Calculated properties

Crystal; Symmetry; observed; Method; Bulk modulus [GPa]
KNbSe2; P21/m; -; r²SCAN+rVV10; 60
DyFe4Si2; Pnnm; -; DFT-r2SCAN; 138
Mg2Ta8V3Be36C30; P4/mmm; -; DFT-PBEsol; 227
Mo6FeCo2B6; Immm; -; DFT-r2SCAN; 308
Ga2V4S7; R3m; -; DFT-r2SCAN; 38
BaAcMgNbO6; F-43m; -; DFT-r2SCAN; 151
hexagonal CsMgCl3; P6_3/mmc; -; DFT-r2SCAN; 17
Cr3Ni2C; P4_132; -; DFT-r2SCAN; 155
nevskite (BiSe); P-3m1; -; r²SCAN+D4; 33
AgInGe2As4; I-4; -; r²SCAN+rVV10; 66
Fe2TiO4; P2/c; Fe2TiO4 (spinel (low-pressure phase), Fd-3m): bulk modulus = 144 GPa (powder, 300 K, equation-of-state fit to XRD volumes); r²SCAN+U; 114
AgNiF3; Pnma; -; r²SCAN+U; 103
Mo3Os2SiC; Fd-3m; -; DFT-PBEsol; 330
Ti4VMoC3N3; R3m; -; DFT-r2SCAN; 304
Rh6BeAl5; P4/mmm; -; DFT-r2SCAN; 216
Mg2SiO4; Imma; Mg2SiO4 (forsterite, Pnma): bulk modulus = 128 GPa (ultrasonic); DFT-r2SCAN; 177